DFT results

Calculations on a neutral O vacancy (site 1 of 2) in Hf3ZrO8 [I-42m] (24-atom cell, from the pure elements) with GGA-PBEsol yield a formation energy of 6.2 eV.

Calculations on neutral Zr on the Mo site in hexagonal MoSe4Zr [P-6m2] (24-atom cell) with r2SCAN meta-GGA yield a density of states within about 0.4 eV of the Fermi level of 0.381 states/eV per atom.

With DFT-LDA, we obtain for a sheet of In3GaSe4 (remark: doubtful) an ionization energy of 6.2 eV.

Calculations on Sb2Se2Te [R3m] with r2SCAN+D4 (remark: doubtful: it includes the strain energy of another functional's geometry) yield a formation energy of -0.2 eV/atom.

With GGA-PBE, we obtain for the (100) surface of rutile TiO2 [P42/mnm] (4.6 Å film) an ionization energy of 8.0 eV. Measurements on TiO2 (P42/mnm) find an ionisation energy of 8 eV ((110) face).

Calculations on the (110) face of tetragonal ordered Sn0.75Si0.25 [I-42d] (8.4 Å film) with GGA-PBEsol yield a density of states within about 0.2 eV of the Fermi level of 0.427 states/eV per atom.

Calculations on the (11-20) face of hexagonal IrRu [P-6m2] (9.5 Å film) with GGA-PBEsol yield a mean distance to the nearest neighbour of 2.584 Å, a distance between the film's outermost nuclei of 7.866 Å and a shortest distance between two atoms of 2.556 Å.

With r2SCAN meta-GGA, we obtain for rhombohedral AsIn6P5 [R3] a calculated band gap of 0.8 eV.